Simulation summary

tetragonal PbTiO3 by GW (G₀W₀@PBE) => calculated band gap 3.4 eV
WMoS3Te (space group P21/m, no. 11) by r2SCAN+rVV10 => calculated band gap 0.7 eV
NaCl-type SrSe, under 4 GPa pressure by rSCAN => calculated band gap 2.5 eV; vs experiment: SrSe (NaCl type, Fm-3m) at ambient pressure: band gap 3.81 eV (single crystal, 2 K, indirect, X conduction band to Γ valence band)
alpha-GaPO4 (space group P3121, no. 152) by AM05 => calculated band gap 4.6 eV; vs experiment: band gap 7.1 eV